First-principles data

Crystal  Symmetry  Case  Theory  Remark  Theoretical electronic band gap [eV]  measured
triclinic C12H8Br2AgN4  P-1, triclinic  -  LDA  doubtful: a missing or small moment may come from starting with too little spin, or none  0.00  -
Ag2Te2Se  C2/m  -  LDA  -  0.00  -
monoclinic Ca2RuIrO6 (calcium ruthenium iridium oxide)  C2/m, monoclinic  -  mBEEF  -  0.00  -
monoclinic Sr2AuZn intermetallic  P21/m, monoclinic  under biaxial strain of +0.75% in the (001) plane  BEEF-vdW  -  0.00  -
trigonal LaScO3 (lanthanum scandium oxide)  P3m1, trigonal  constrained to the LaYO3 lattice  HSE06  -  4.96  unstrained LaScO3 (Pnma): band gap = 6.0 eV (onset of optical conductivity)
WIrCu4  F-43m  -  r2SCAN  -  0.00  -
trigonal AlAs2In2P  P3m1, trigonal  P = 1.5 GPa  HSE06  -  1.33  -
tetragonal Mn2SnGe (manganese tin germanide)  I4mm, tetragonal  (001) plane strained biaxially by +3%, remaining dimensions unchanged  HSE06  -  0.00  -